Task: estimate the r2SCAN+SOC result for Ag<sub>3</sub>Mg<sub>2</sub>Sc<sub>2</sub>Zn [P-4m2].
Answer: density of states within about 0.2 eV of the Fermi level 0.587 states/eV per atom

Q: What does r2SCAN give for AlGaTe<sub>3</sub> [Cc]?
A: The bulk modulus is 26 GPa.

Q: What does r2SCAN give for Cu<sub>4</sub>S<sub>3</sub>Se<sub>3</sub>Zr<sub>2</sub> [Cm]?
A: The lattice constant a is 19.06 Å, the lattice constant b is 3.812 Å, the lattice constant c is 6.729 Å, the density is 5.284 g/cm³, the mean distance to the nearest neighbour is 2.342 Å and the β of the conventional cell is 98.28 °.

Q: What does rev-vdW-DF2 give for S<sub>2</sub>Sb<sub>2</sub>Se [R-3m] (at 2 GPa)?
A: The lowest optical phonon at the zone centre (negative if imaginary) is 61.37 cm⁻¹.

Task: estimate the HSE06 result for Cd<sub>2</sub>Pb<sub>4</sub>S<sub>3</sub>Se<sub>3</sub> [C2/m].
Answer: volume 25.9 Å³ per atom

Task: estimate the PBEsol result for IrRh<sub>3</sub>Sb<sub>4</sub>Ti<sub>4</sub> [P-43m].
Answer: bulk modulus 161 GPa

Task: estimate the HISS+SOC result for GeIrW [F-43m].
Answer: lowest optical phonon at the zone centre (negative if imaginary) 187.3 cm⁻¹

Q: What does PBEsol give for Mo<sub>3</sub>Ta [P2/m]?
A: The calculated band gap is 0.00 eV.

Task: estimate the PBEsol result for MgYInCu [F-43m].
Answer: density of states within about 0.2 eV of the Fermi level 0.350 states/eV per atom, mean Fermi velocity 7.441 10⁵ m/s, shear modulus (Hill average) 27.99 GPa, Young's modulus (Hill average) 73.86 GPa, elastic constant C11 89.95 GPa and elastic constant C12 57.24 GPa

Task: estimate the SevenNet-l3i5 (machine-learned potential) result for Cd<sub>2</sub>HgSTe<sub>3</sub>Zn [Pmm2].
Answer: shear modulus (Hill average) 13.90 GPa, Young's modulus (Hill average) 37.07 GPa, highest zone-centre vibration of the computed cell 232.7 cm⁻¹, Poisson's ratio (Hill average) 0.334, longitudinal speed of sound in a polycrystal 3.076 km/s and transverse speed of sound in a polycrystal 1.536 km/s

Q: What does GW (G₀W₀@PBE) give for orthorhombic germanium selenide?
A: The calculated band gap is 1.30 eV.
In the lab, it shows a band gap of 1.2 eV (optical).

Task: estimate the r2SCAN result for CdMg<sub>2</sub>S<sub>3</sub>SeZn [Cm].
Answer: mean electron mass 0.22 electron masses

Q: What does PBEsol+D3(BJ) give for AlBaGaTe<sub>4</sub> [P-42m]?
A: The volume is 31.8 Å³ per atom.

Task: estimate the r2SCAN result for Hf2ZrCN2 [P3m1] (+1.5% uniaxial strain along [11-20]).
Answer: calculated band gap 0.00 eV

Task: estimate the PBEsol result for B2 RhAl [Pm-3m] (-3% biaxial strain in the (110) plane, other dimensions held).
Answer: lowest optical phonon at the zone centre (negative if imaginary) 304.6 cm⁻¹

Task: estimate the r2SCAN result for silica (SiO<sub>2</sub>) [C222<sub>1</sub>] (at 4 GPa).
Answer: elastic Debye temperature 414.3 K
When SiO2 (amorphous) at ambient pressure is measured, the Debye temperature is 499.3 K (298 K, from elastic constants, resonance).

Q: What does PET-OMat-S (machine-learned potential) give for ZrSc7Sb4 [I-42m]?
A: The lowest optical phonon at the zone centre (negative if imaginary) is 85.90 cm⁻¹.

Task: estimate the r2SCAN result for CsI<sub>4</sub>Li<sub>2</sub>Rb [Imm2] (+2% biaxial strain in the (100) plane).
Answer: energy relative to the unstrained cell 2.347 meV/atom and mean in-plane stress, positive in tension 0.443 GPa

Q: What does PBEsol give for PtRh<sub>7</sub> [Fm-3m]?
A: The energy of formation is -0.01 eV per atom.

Task: estimate the r2SCAN result for MgS<sub>2</sub>Te<sub>2</sub>Zn<sub>3</sub> [R3m].
Answer: hole mass (harmonic mean over directions) 0.355 m_e

Task: estimate the optPBE-vdW result for Au<sub>2</sub>NiZn<sub>3</sub> [P4/mmm] (remark: without LO-TO splitting).
Answer: top optical phonon 195 cm⁻¹

Q: What does rVV10 give for stibnite-type bismuth(III) sulfide (+1.5% biaxial strain in the (100) plane)?
A: The energy relative to the unstrained cell is 2.767 meV/atom and the mean in-plane stress, positive in tension is 1.108 GPa.

Q: What does r2SCAN give for Ga3P2Sb [Cm]?
A: The lowest optical phonon at the zone centre (negative if imaginary) is 52.26 cm⁻¹.

Task: estimate the HISS+SOC result for KSSeTl [Ima2] (+2.25% uniaxial strain along [010], other dimensions held).
Answer: calculated smallest direct gap 2.386 eV